Calculated properties

[the study of a defect (r2SCAN, along one configuration coordinate)] Mg₆NiO₈ (Fm3̄m), aluminum substitutional on nickel: full width at half-maximum (FWHM) of the defect-related PL band at 300 K = 0.63 eV, defect electron-phonon coupling strength (Huang-Rhys S) = 14.3
[BEEF-vdW, on RPBE's structures] Ru₂IrO₆ (101̄0) surface (P321), slab: large: BEEF-vdW sulfur adsorption energy E_ads = -0.33 eV
[r²SCAN] LuCuIn (P6̄2m): volume = 19.8 Å^3/atom
[r²SCAN] Ba₃(BO₃)₂ (0001) surface (R3̄c): E_ads(H₂O) on a metal or metalloid ion = -1.01 eV, E_ads(NH₃) on a metal or metalloid ion = -0.60 eV, ΔΔE_ads(H₂O − NH₃) at a metal/metalloid ion site = -0.41 eV
[r2SCAN+rVV10] Ga₃Re(NO₂)₄(NO₃)₁₆ (1̄11) surface (P1) (remark: perhaps lowered by a distortion): surface energy = 0.49 J/m^2
[r2SCAN+rVV10] Mg₂ZrN₂ (P3̄m1): sliding energy barrier = 6.26 meV Å⁻², barrier height for layer gliding (at the higher-barrier gap where there are two) = 6.26 meV Å⁻²
[r²SCAN] TaV₂C (P4/nmm): volume = 12.6 Å^3/atom
[r²SCAN] YCo3Ni2 (P6/mmm): formation energy = -0.14 eV per atom
[HSEsol] Lu2ZrO5 (P-1): calculated direct gap E_g^dir = 5.07 eV, crystallographic density D_x = 8.43 g cm⁻³, ΔE vs. competing phases = 40 meV per atom
[r²SCAN] LiMgSn (F-43m): crystallographic density D_x = 3.33 g cm⁻³, ΔE vs. competing phases = 133 meV per atom, cohesive energy = 2.39 eV per atom, electronic DOS g(E_F) = 0.54 per eV per atom
[r²SCAN] MgMnO₃ (R3̄): crystallographic density D_x = 4.39 g cm⁻³, ΔE vs. competing phases = -6 meV per atom, cohesive energy = 5.15 eV per atom
[r²SCAN] PuAgIn (P6̄m2) (remark: the magnetic order is undecided): net magnetic moment μ = 0.00 Bohr magnetons per atom
[r2SCAN+U] CdNi₇Ge₁₂O₃₂ (Cm): shear modulus = 72 GPa, Young's modulus of elasticity = 188 GPa
[r2SCAN+rVV10] CrSiTe₃ (R3̄): calculated difference between the minimum direct gap and the fundamental band gap of the freestanding monolayer = 0.28 eV, IP of the freestanding monolayer = 5.22 eV, vacuum-level shift from one side of a freestanding layer to the other = 0.00 eV, calculated E_g(monolayer) − E_g(bulk) = 0.14 eV, areal magnetization of an isolated monolayer = 15.0 μB per nm²
[r²SCAN] Zr₃Ru₃Ge₂B (112̄1) surface (P6̄2m): r2SCAN molecular adsorption energy of H₂O = -0.99 eV
[r2SCAN+rVV10] LiNiIn₄ (I4/mcm): calculated band-gap energy = 0.00 eV
[DD-RSH-CAM with spin-orbit coupling] ZnGaSbTe (R3m): calculated band-gap energy = 1.25 eV
[r²SCAN] B20 CoSi, dilute Sn solute: Si-site substitutional solution enthalpy of Sn = 1.77 eV, Si-site substitutional solution enthalpy of Sn at solute saturation = 1.77 eV, change in supercell volume on replacing one silicon atom with tin = 9.7 Å3
[GGA-PBEsol] Ca5Si3 (I4/mcm): volume = 26.0 Å^3/atom [experiment: volume 27.13 Å³/atom (diffraction)]
[HSE06+D3] Sr₂Bi₂S₅ (P3̄m1): calculated direct gap E_g^dir = 1.69 eV, calculated band gap with SOC = 1.03 eV, crystallographic density D_x = 5.47 g cm⁻³, ΔE vs. competing phases = 64 meV per atom
[the study of doping limits (r2SCAN, against HSE06's band edges)] cubic BaSnO₃: CBM energy minus n-type Fermi-level pinning energy = -1.80 eV, p-type dopability limit above the valence band edge = 0.76 eV
[r²SCAN] YBrF₂ (R3̄m): shear modulus = 14 GPa, Young's modulus of elasticity = 36 GPa
[r²SCAN] Sc₄Sb₃Se (010) surface (Cmmm): r2SCAN molecular adsorption energy of NH₃ = -1.08 eV
[HSE] MgZr₃ (Pm3̄m): calculated band-gap energy = 0.00 eV
[r2SCAN+rVV10] Ca4Sn2O (I41/amd): crystallographic density D_x = 4.10 g cm⁻³, ΔE vs. competing phases = 138 meV per atom, cohesive energy = 4.07 eV per atom, electronic DOS g(E_F) = 0.45 per eV per atom
[r2SCAN+U] ZnCr₂O₄ (Fd3̄m): formation energy = -2.26 eV per atom [experiment: formation enthalpy -1539 kJ/mol (third-law analysis of published high-temperature equilibria)]
[HSE] alpha-Dy₂S₃ (remark: 4f levels left out): calculated direct gap E_g^dir = 1.51 eV, calculated band gap with SOC = 1.45 eV [experiment: band gap 1.77 eV (orthorhombic)]
[r²SCAN] Ti6BN3 (P21/m), (10-2) surface: surface energy = 2.29 J/m^2
[r2SCAN+rVV10] V2B3 (Cmcm): crystallographic density D_x = 5.44 g cm⁻³, ΔE vs. competing phases = 2 meV per atom, cohesive energy = 6.62 eV per atom, electronic DOS g(E_F) = 0.38 per eV per atom
[r²SCAN] Ba3(AsO4)2 (R-3m): m*_DOS,e = 0.44 m_e, hole density-of-states effective mass = 6.07 m_e, minimum interband spacing to the next-higher band over near-edge electron states = 0.67 eV, electron effective mass in the lightest direction = 0.39 m_e, effective electron mass m_n* in the direction of largest mass = 0.47 m_e, magnitude of the exchange splitting of the conduction band edge = 0.00 eV
[r²SCAN] rock-salt ZrC (100) surface, slab: large: meta-GGA (r2SCAN) adsorption energy for *F = -0.818 eV
[the study of doping limits (r2SCAN, against HSE06's band edges)] La₃InO₆ (Cmc2₁): CBM energy minus n-type Fermi-level pinning energy = 0.46 eV